DFT results

Compound, Space group, System, Method, Remark, Result, experiment
TaNb₃N₄, P-6m2, "O-on-N substitution (next to 3 Nb and 3 Ta), sublattice concentration 1/16", SevenNet-0 (machine-learned potential), -, substitution energy -1.3 eV, -
CdZnSe₂, R3m, -, r2SCAN, -, theoretical band gap 1.1 eV, "CdZnSe2 (alloy, F-43m): band gap 2.1 eV (experimental value quoted from Adachi's 2009 compilation)"
FeCo₂(11-20), P-6m2, t_film = 3.7 Å, PBEsol, -, mean distance to the nearest neighbour 2.352 Å; distance between the film's outermost nuclei 2.440 Å; shortest distance between two atoms 2.308 Å, -
Mg₂Y₄Ge₃Sb, Amm2, -, r2SCAN+rVV10, doubtful: it includes the strain energy of another functional's geometry, energy of mixing from MgY2Ge2 and MgY2Sb2 in the P4/mbm structure 36.49 meV/atom, -
AgCuSn, I4/mmm, -, r2SCAN, -, energy of formation 0.1 eV per atom, -
Ca₂F₃Cl(11-20), R3m, t_film = 3.9 Å, PBE, -, mean distance to the nearest neighbour 2.276 Å; distance between the film's outermost nuclei 2.358 Å; shortest distance between two atoms 2.152 Å, -
TaNbW₂, P2/m, "neutral Ta monovacancy, simulation box of 32 atoms", r2SCAN, -, density of states within about 0.4 eV of the Fermi level 0.684 states/eV per atom, -
GaAl₄P₃As₂, Cm, "neutral As monovacancy (next to 1 Al and 3 Ga), simulation box of 30 atoms", vdW-DF-C09, "doubtful: the moment doesn't fit the electron count, so bands are partly filled on this k-mesh", net spin moment of the cell 0.521 μB; largest spin moment on one atom 0.098 μB, -
Ti3CrN4, Pm-3m, "Cl substituting for N (next to 6 Ti), 12.5% Cl", r2SCAN, -, density of states within about 0.4 eV of the Fermi level 0.280 states/eV per atom; spin polarisation near the Fermi level -5.76 %; net spin moment of the cell 5.766 μB; largest spin moment on one atom 2.985 μB, -
ScAlN₂, P3m1, "C-on-N substitution (next to 3 Al and 1 Sc), sublattice concentration 1/18", PBEsol, -, net spin moment of the cell 1 μB; largest spin moment on one atom 0.321 μB, -
Cs₂AgInBr₂Cl₄, I4/mmm, -, PBEsol, doubtful: the cell and its end members may not have kept one structure, energy of mixing from Cs2AgInBr6 and Cs2AgInCl6 in the Fm-3m structure 5.673 meV/atom, -
SnGe₅N₈, Pm, -, PBEsol, -, volume 13 Å³ per atom, -